| Compound | Functional | Result | experimental value |
|---|---|---|---|
| CsCl-type CsBr | B3LYP | computed bandgap energy 5.58 eV | band gap 7.3 eV (CsCl type, mostly low-temperature values) |
| fluorite CeO2 | r²SCAN+D4 | computed smallest direct gap 2.32 eV | smallest direct gap 3.37 eV (fluorite, powder, diffuse reflectance) |